{"formula": "B3In2N9Sc3Y", "sg": "P31m, trigonal", "xc": "PBEsol", "volume [Å^3/atom]": 11.1}
{"formula": "Pd3Rb2Te4", "sg": "Fddd, orthorhombic", "xc": "PBE", "volume [Å^3/atom]": 33.3}
{"formula": "CdHgSe2", "sg": "P-4m2, tetragonal", "case": "-1.5% (001) biaxial strain", "xc": "Stillinger-Weber (force field)", "volume [Å^3/atom]": 27.5}
{"formula": "As2In3N", "sg": "Imm2, orthorhombic", "case": "+2% (001) biaxial strain", "xc": "WC", "volume [Å^3/atom]": 24.0}
{"formula": "Ge2In2STe4", "sg": "Cm", "xc": "r²SCAN", "volume [Å^3/atom]": 30.0}
{"formula": "MgH4ZnO4", "sg": "P2/m", "case": "+1.2% biaxial strain in the (100) plane", "xc": "PBE+D3(BJ)", "volume [Å^3/atom]": 8.2}
{"formula": "Bi2CuMnPr", "sg": "P4/nmm, tetragonal", "xc": "PBE", "volume [Å^3/atom]": 24.7}
{"formula": "sodium metathioborate", "sg": "Pmc2_1, orthorhombic", "xc": "r²SCAN", "volume [Å^3/atom]": 21.5, "experimental value": "NaBS2 (R-3c): volume 20.65 Å³/atom (diffraction)"}